{"compound": "Be₂ZnSe₃", "space_group": "Cc", "method": "hybrid DFT (HSE06)", "computed Eg [eV]": 3.52}
{"compound": "monoclinic gallium(III) sulfide", "system": "(001) biaxial strain, ε = +1.2%", "method": "SevenNet-0 (machine-learned potential)", "V/N [A^3/atom]": 23.0, "experiment": "unstrained Ga2S3 (Cc): volume 21.34 Å³/atom (294 K, diffraction)"}
{"compound": "Ir₃RhCu", "space_group": "Cm", "method": "DFT (PBEsol)", "S-wave velocity of the polycrystalline material [km/s]": 3.003, "Debye temperature ΘD from the average sound velocity [K]": 418.7}
{"compound": "HfZrTaNb₅S₁₂", "space_group": "P1", "method": "TM", "remark": "doubtful", "hole eff. mass (directional harmonic avg.) [m_e]": 3.696}
{"compound": "TaTiC", "space_group": "P31m", "method": "SevenNet-0 (machine-learned potential)", "compression modulus [GPa]": 223}
{"compound": "Rb₃KI₄", "space_group": "Cmmm", "system": "(001) plane strained biaxially by -3%, remaining dimensions unchanged", "method": "r2SCAN+D3(BJ)-ATM", "remark": "without LO-TO splitting", "top zone-centre optical mode [cm-1]": 124}
{"compound": "Sc₂RhNi", "space_group": "P4/mmm", "method": "vdW-DF-cx", "formation energy per atom [eV/atom]": -0.78}
{"compound": "Cd₂Sn₃O₈", "space_group": "C2/m", "method": "hybrid DFT (HSE06)", "V/N [A^3/atom]": 13.6}
{"compound": "Rb2ZrClI3Br2", "space_group": "Cm", "method": "hybrid DFT (HSE06)", "V/N [A^3/atom]": 41.0}
{"compound": "Al₃N₂As", "space_group": "P3m1", "method": "DFT (r2SCAN)", "near-Fermi-level density of states (DOS, window half-width ≈ 0.2 eV) [states/eV per atom]": 0.162}
{"compound": "ZrBiSe", "space_group": "C2/m", "method": "DFT (r2SCAN)", "V/N [A^3/atom]": 25.1}
{"compound": "ZnGa3", "space_group": "P-6m2", "system": "on the lattice of ZnAl3", "method": "DFT (PBEsol)", "near-Fermi-level density of states (DOS, window half-width ≈ 0.2 eV) [states/eV per atom]": 0.338, "mean carrier speed at the Fermi energy [10⁵ m/s]": 12.33, "orientationally averaged unscreened plasma frequency [eV]": 12.07, "ωp (basal plane) [eV]": 12.57, "Drude plasma frequency for light polarized along c [eV]": 11.01, "direction-averaged ρλ [10⁻¹⁶ Ω m²]": 5.585}
{"compound": "Sc₂HfIr₂", "space_group": "P3̄m1", "system": "under uniaxial strain of +0.75% in the [112̄0] direction", "method": "DFT (PBEsol)", "remark": "without LO-TO splitting", "top zone-centre optical mode [cm-1]": 257}
{"compound": "LaEr₂NC₂", "space_group": "P3̄m1", "method": "MACE-MPA-0 (machine-learned potential)", "compression modulus [GPa]": 102}
{"compound": "NiAu₂Zn", "space_group": "I4̄m2", "method": "DFT (r2SCAN)", "a-axis lattice constant [Å]": 3.869, "c [Å]": 7.878, "volumetric mass density [g cm⁻³]": 14.59, "average nearest-neighbor distance [Å]": 2.736}
{"compound": "ZrSnPt₃Se₁₀", "space_group": "P3m1", "system": "1.5 GPa", "method": "GFN1-xTB (tight binding)", "remark": "doubtful: it relaxed to a cell whose proportions differ from the given one's by over 8%", "computed Eg [eV]": 0.00}
{"compound": "Ga4SnBi2Se", "space_group": "I-42m", "method": "hybrid DFT (HSE06)", "computed Eg [eV]": 0.00}
{"compound": "H-phase Ti₂AlN", "system": "under uniaxial strain of +2% in the [11̄00] direction", "method": "rVV10", "near-Fermi-level density of states (DOS, window half-width ≈ 0.2 eV) [states/eV per atom]": 0.486}
{"compound": "InGaTe₂", "space_group": "P3m1", "system": "(0001) biaxial strain, ε = -1.2%", "method": "HSEsol", "computed minimum vertical band gap [eV]": 1.096}
{"compound": "TaMo₄", "space_group": "I4/m", "system": "(001) biaxial strain, ε = +3.6%", "method": "hybrid DFT (HSE06)", "remark": "without LO-TO splitting", "top zone-centre optical mode [cm-1]": 241}
{"compound": "Rh5Cu", "space_group": "P4/mmm", "method": "PET-OMat-S (machine-learned potential)", "V/N [A^3/atom]": 13.7}
{"compound": "Ag₅In", "space_group": "P6̄2m", "method": "DFT (r2SCAN)", "formation energy per atom [eV/atom]": -0.04}
{"compound": "cubic perovskite strontium metasilicate", "system": "15 GPa", "method": "SG4", "remark": "without LO-TO splitting", "top zone-centre optical mode [cm-1]": 711}
{"compound": "GdSnN", "space_group": "P4/nmm", "system": "0.5 GPa", "method": "DFT (r2SCAN)", "min. optical phonon freq. at Γ (imag. as negative) [cm-1]": 29.55}